Crystal & Space group & System & Method & Computed bandgap energy [eV] & measured \\
\hline
InNiRhMn & Pmmm & - & DFT-HSE06 & 0.00 & - \\
MgV2O5 & Cmcm & +3.38% shear strain between [001] and [100] & LAK & 1.43 & - \\
Cs2RbNbOF5 & I4mm & -1% biaxial strain in the (100) plane & DFT (LDA) & 0.00 & - \\
SbAuF$_6$ & R$\bar{3}$ & - & DFT-PBEsol & 0.26 & - \\
TaBiBa$_2$O$_6$ & R$\bar{3}$ & P = 9 GPa & HSE06@PBE & 3.43 & TaBiBa2O6 (R-3): band gap 3.2 eV (film, 40 nm, optical absorption) \\
Cu2TiO4 & Fd-3m & on the lattice of Fe2TiO4 & DFT-r2SCAN & 0.00 & - \\
gold monoselenide & C2/c & - & AM05 & 0.00 & AuSe (β, C2/m): band gap 0.7 eV (bulk) \\
CsNa2P & Pmmn & - & DFT-PBEsol & 0.33 & - \\
InAl2GaP3Sb & Ima2 & - & DFT-HSE06 & 1.29 & - \\
SrMgAg5 & I-4m2 & +1% biaxial strain in the (001) plane & DFT-HSE06 & 0.00 & - \\
Cu$_6$NbTi$_5$ & Immm & - & DFT-r2SCAN & 0.00 & - \\
Cu$_5$HF$_4$ & R$\bar{3}$m & - & DFT-PBEsol & 0.00 & - \\
PbSr$_4$O$_5$ & I4 & - & DFT-HSE06 & 3.72 & - \\
palladium diselenide & Pnnm & - & BLYP & 0.00 & PdSe2 (distorted pyrite-type orthorhombic, Pbca): band gap 0.4 eV \\
AuRuMn$_2$Sb$_2$ & P$\bar{4}$m2 & +3% strain along the [110] axis, no transverse cell relaxation & PBEsol+DMFT & 0.00 & - \\
Cr2MoMnO8 & Cm & - & DFT-PBEsol & 0.00 & - \\
La2AsBi & Fd-3m & - & DFT-PBEsol & 0.00 & - \\
Pd$_3$Pt$_2$Si$_4$ & P3m1 & P = 10 GPa & PBEsol+SOC & 0.00 & - \\
TlC$_4$O$_2$F$_2$ & P$\bar{1}$ & - & DFT-HSE06 & 3.99 & - \\
stannite CZGSe & I$\bar{4}$2m & (100) in-plane biaxial strain of -1% & CAM-B3LYP & 3.40 & unstrained Cu2ZnGeSe4 (phase not stated): band gap 1.6 eV (direct) \\
Cu7Ni & Fm-3m & - & BEEF-vdW & 0.00 & - \\
calcium zirconium selenide & Pnma & - & GLLB-SC & 1.10 & - \\
zinc metagermanate & R32 & with the lattice vectors of NiGeO$_3$ & DFT-HSE06 & 3.92 & - \\
VZrTiTe$_6$ & Cm & (001) in-plane biaxial strain of -0.8% & MS-PBEl & 0.00 & - \\
CrVCaB$_6$ & Imm2 & - & DFT-r2SCAN & 0.00 & - \\
TiCu4 & I4/m & +4.5% biaxial strain in the (001) plane & DFT-HSE06 & 0.00 & - \\
ReMoTiS$_6$ & P3m1 & P = 2 GPa & rVV10 & 0.00 & - \\
Sn5Ge6C & Pm & - & DFT-PBEsol & 0.00 & - \\
Bi$_5$Ir$_2$O$_{12}$ & C2/m & - & vdW-DF3-opt2 & 0.00 & - \\
Ti$_2$Zr$_2$CN$_3$ & R3m & - & revTPSS & 0.00 & - \\
AuV$_8$ & I4/mmm & under uniaxial strain of +2% in the [001] direction & DFT-r2SCAN & 0.00 & - \\
D019 Co$_3$Mo & P6$_3$/mmc & (0001) in-plane biaxial strain of +1% & PBEsol+DMFT & 0.00 & - \\